First-principles data

1. InAl$_{5}$Sb$_{6}$ (space group #25): optB88-vdW (remark: doubtful: it includes the strain energy of another functional's geometry) E$_{form}$ -0.21 eV atom⁻¹
2. layered Li$_{2}$MnO$_{3}$, -0.75% uniaxial strain along [100]: GGA-PBEsol (remark: not the ground state) longest O bond length in the first coordination shell 2.130 angstrom, average Poisson strain 0.146 %
3. SnSi$_{5}$C$_{6}$ (space group #156), -3% uniaxial strain along [11-20]: LDA (remark: doubtful: the gap is so narrow that the bands may be inverted) hole eff. mass (directional harmonic avg.) 0.610 m_0
4. Ga$_{2}$Te$_{5}$ (digallium pentatelluride) (space group #87): LDA cell volume per atom 30.0 Å^3/atom
5. ordered ZnS$_{0.5}$Se$_{0.5}$ (space group #115), -1.5% biaxial strain in the (100) plane: GGA-PBEsol cell volume per atom 20.4 Å^3/atom
6. MnFeNi (space group #107), +0.75% uniaxial strain along [001]: GGA-PBE (remark: not the ground state) cell volume per atom 11.1 Å^3/atom
7. HfMoN$_{2}$ (space group #164): GGA-PBEsol E$_{form}$ -1.07 eV atom⁻¹
8. ZnAl$_{2}$P$_{2}$I$_{2}$ (space group #5): MACE-MPA-0 (machine-learned potential) incompressibility 20 GPa
9. WZrS$_{3}$Se (space group #156), at 6 GPa: rev-vdW-DF2 electronic density of states near the Fermi level (within about 0.2 eV) 0.278 states/eV per atom
10. Lu$_{2}$InGaO$_{6}$ (space group #187): GGA-PBE cell volume per atom 13.1 Å^3/atom
11. Ga3Al2P5 (space group I-4m2): GGA-PBE CBM effective mass 0.31 m_0
12. ordered Cd$_{0.5}$Zn$_{0.5}$O (space group #65): r²SCAN cell volume per atom 14.7 Å^3/atom
13. Al2PAs (space group Cm): PET-MAD-S 1.6 (machine-learned potential) incompressibility 73 GPa
14. sphalerite zinc selenide, +1% biaxial strain in the (001) plane, other dimensions held: mBJ calculated band-gap energy 2.55 eV; vs lab value: unstrained ZnSe (zincblende, F-43m): band gap = 2.7 eV (298 K)
15. LaHg3 (space group Pm-3m): GGA-PBEsol (remark: doubtful) crystallographic density D$_{x}$ 12.04 g cm⁻³; vs lab value: LaHg3 (Ni3Sn type, hexagonal, P63/mmc): density = 12.3 g/cm³ (X-ray density, calculated from measured cell)
16. zinc-blende AlAs (space group F-43m): GGA-PBE cell volume per atom 23.6 Å^3/atom; vs lab value: volume = 22.67 Å³/atom (diffraction)
17. CoRuSn$_{4}$ (space group #123): RPBE (remark: without LO-TO splitting) highest optical phonon frequency at Γ 179 1/cm
18. cubic barium stannate: GGA-PBE shear modulus (VRH average) 88.84 GPa, E$_{VRH}$ 218.0 GPa, elastic constant C$_{11}$ 247.9 GPa, elastic constant C$_{12}$ 75.67 GPa, elastic constant C$_{44}$ 90.72 GPa; vs lab value: shear modulus = 99.9 GPa (ceramic, 298 K, 95% dense), Young's modulus = 244 GPa (cubic, ceramic)
19. ordered InP$_{0.75}$As$_{0.25}$ (space group #38), +1% uniaxial strain along [001]: GGA-PBEsol lattice constant a 4.181 angstrom, b 8.360 angstrom, lattice parameter c 11.97 angstrom, crystallographic density D$_{x}$ 4.978 g cm⁻³, mean nearest-neighbor separation 2.559 angstrom, shortest As–neighbor distance in the first coordination shell 2.605 angstrom
20. cubic scandium nitride, +2.4% biaxial strain in the (001) plane: revPBE (remark: without LO-TO splitting) highest optical phonon frequency at Γ 317 1/cm; vs lab value: ScN (Fm-3m): highest zone-centre phonon = 340.7 cm⁻¹ (film, spectroscopic ellipsometry)
21. YZnPb (space group Imma): GGA-PBE lattice constant a 5.474 angstrom, b 6.469 angstrom, lattice parameter c 8.320 angstrom, crystallographic density D$_{x}$ 8.149 g cm⁻³, mean nearest-neighbor separation 2.996 angstrom
22. In2Ga2N3As (space group Pmm2): GGA-PBEsol cell volume per atom 15.8 Å^3/atom
23. TaMoN$_{2}$ (space group #187): PET-OMAD-S (machine-learned potential) lowest Γ-point phonon frequency excluding acoustic modes (imaginary reported as negative) 154.6 1/cm
24. LiBiTeO$_{6}$ (space group #74), +1% biaxial strain in the (001) plane: PET-OMat-S+D3(BJ) (machine-learned potential) cell volume per atom 16.0 Å^3/atom